Simulation summary

Q: What does HSE06+D3 give for H (I4/mmm) (at 3 GPa) (remark: without LO-TO splitting)?
A: The maximum zone-center phonon frequency (no LO-TO splitting) is 4363 cm^-1.
Experiment gives H2 (P63/mmc) at ambient pressure a highest zone-centre phonon of 4150 cm⁻¹ (coherent Raman spectroscopy of the Q1(0) vibron).